Calculated properties

Experimentally, Zn3P2 (P42/nmc) has a formation enthalpy of -160 kJ/mol (298 K, thermochemical tables). PBE gives trizinc diphosphide (Zn3P2) (No. 224) a heat of formation of 0.0 eV atom⁻¹. SevenNet-0 (machine-learned potential) gives RuAl2 (No. 164) a heat of formation of -0.5 eV atom⁻¹. PBE predicts that Pb2TiSnO6 (No. 25) (remark: doubtful: it includes the strain energy of another functional's geometry) has a heat of formation of -1.8 eV atom⁻¹. r2SCAN predicts that TiSiP2I2 (No. 6) (remark: doubtful: it includes the strain energy of another functional's geometry) has a heat of formation of -0.4 eV atom⁻¹. PBE gives BaCd3O4 (No. 221) a heat of formation of -1.2 eV atom⁻¹. PW91 predicts that CoPt2Ni3Si6 (No. 99) (remark: doubtful: it includes the strain energy of another functional's geometry) has a heat of formation of -0.4 eV atom⁻¹. rVV10 gives YAl3N4 (No. 215) a heat of formation of -1.3 eV atom⁻¹. WC predicts that CoAg2Al3 (No. 156) (ferromagnetic configuration) (remark: doubtful: it includes the strain energy of another functional's geometry) has a heat of formation of 0.0 eV atom⁻¹. When GeS (Pnma) is measured, the formation enthalpy is -69 kJ/mol (298 K). rev-vdW-DF2 gives GeS (F-43m) a heat of formation of 0.0 eV atom⁻¹. revPBE predicts that In6P2NAs3 (P31m) (remark: doubtful: it includes the strain energy of another functional's geometry) has a heat of formation of -0.1 eV atom⁻¹. LDA predicts that SnGeSb4Se8 (No. 8) (remark: doubtful: it includes the strain energy of another functional's geometry) has a heat of formation of -0.2 eV atom⁻¹. r2SCAN predicts that ordered Hf0.5Ti0.5N (No. 123) has a heat of formation of -1.9 eV atom⁻¹. r²SCAN+SOC gives SnGa (No. 186) a heat of formation of 0.2 eV atom⁻¹. MACE-MPA-0 (machine-learned potential) predicts that Au5Pd (No. 155) has a heat of formation of 0.0 eV atom⁻¹. PBE gives double perovskite Ba2NiMoO6 (remark: doubtful: it includes the strain energy of another functional's geometry) a heat of formation of -2.2 eV atom⁻¹. PET-OMat-S+D3(BJ) (machine-learned potential) gives Cd3HgS3Se (Pm) a heat of formation of -0.5 eV atom⁻¹. PW91 predicts that TiTaNbCo9 (P4mm) has a heat of formation of -0.2 eV atom⁻¹. r2SCAN gives SnReSe4 (No. 10) (remark: doubtful: it includes the strain energy of another functional's geometry) a heat of formation of -0.2 eV atom⁻¹. PBEsol gives Ca2Mn2O5 (No. 55) (remark: not the ground state) a heat of formation of -2.3 eV atom⁻¹. AM05 gives Pb3S2Se (P-3m1) a heat of formation of -0.6 eV atom⁻¹. In experiments on TaC (Fm-3m), the formation enthalpy is -144.1 kJ/mol, or -0.7467 eV/atom (298 K). PBE gives rock salt tantalum(IV) carbide a heat of formation of -0.6 eV atom⁻¹. PBEsol predicts that CdZn2SeTe2 (Cm) has a heat of formation of -0.5 eV atom⁻¹. LDA predicts that Ta2Nb3C5 (C2/m) (remark: doubtful: it includes the strain energy of another functional's geometry) has a heat of formation of -0.7 eV atom⁻¹. PBEsol gives Zr3Si3N8 (No. 174) a heat of formation of -1.2 eV atom⁻¹.